(C4H8O2S2)(C4H6O4) (P-1): calculated and measured properties

Volume
- calculated, r2SCAN+rVV10: 8.79 Å³/atom
- calculated, r2SCAN+D3(BJ): 8.971 Å³/atom
- calculated, r2SCAN+D3(BJ)-ATM: 9.08 Å³/atom
- calculated, PBEsol+D3: 8.364 Å³/atom
- calculated, rVV10: 9.037 Å³/atom
- calculated, HSE06+D3: 9.143 Å³/atom
- measured: 9.25 Å³/atom (120 K, diffraction)